Calculated properties

With r2SCAN+D3(BJ), we obtain for the (11-20) In2GaAs3 surface (space group #156) (8.6 Å thin film) an ionization potential of 5.20 eV.

With DFT (LDA), we obtain for a neutral C vacancy in Zr3CN (space group R3c) (30-atom cell, from the pure elements) (remark: doubtful: it includes the strain energy of another functional's geometry) a formation energy of 1.72 eV.

With DFT-PBE, we obtain for the (0001) 4H-germanium surface (20.0 Å slab, dangling bonds saturated with H) a work function of 4.28 eV.

With DFT-PBEsol, we obtain for Cr2PAs (space group Pmn21) a volume of 12.7 Å³ per atom.

Calculations on In2AlPAs2 (space group #8) with DFT-PBE (remark: without LO-TO splitting) yield a highest zone-center phonon frequency of 396 cm⁻¹.

Calculations on niobium replacing hafnium (site 1 of 2) in Hf3C2N (space group #12) (1 of 15 replaced) with DFT-PBE yield a density of states within about 0.4 eV of the Fermi level of 0.208 states/eV per atom.

Calculations on the (0 1 0) monoclinic disilver telluride surface (8.8 Å thin film) with DFT-PBEsol yield a work function of 4.72 eV.

Calculations on SrCaHf2O4F4 (space group #6) with DFT-PBE yield a mean electron effective mass of 1.77 electron masses.

With DFT-r2SCAN, we obtain for a neutral vacancy on the phosphorus sublattice in marcasite-type ruthenium diphosphide (space group #58) (24-atom supercell) a theoretical gap between filled and empty levels of 0.000 eV and a theoretical widest gap near the Fermi level of 0.252 eV. In experiments on undoped RuP2 (Pnnm), the band gap is 1.0 eV (powder, 300 K, handbook value).

Calculations on ordered Cd0.5Zn0.5S (space group #156) with DFT-r2SCAN yield a lattice constant a of 3.969 Å and a lattice constant c of 6.583 Å.

With PET-OMat-S (machine-learned potential), we obtain for TiVSi4 (space group #38) a formation energy of -0.43 eV per atom.

With MACE-MPA-0 (machine-learned potential), we obtain for selenium replacing bromine (next to 1 Cr and 2 Cu) in CuCrBr4 (space group #10) (1 of 16 replaced) (remark: doubtful: it includes the strain energy of another functional's geometry) a substitution energy of 0.77 eV.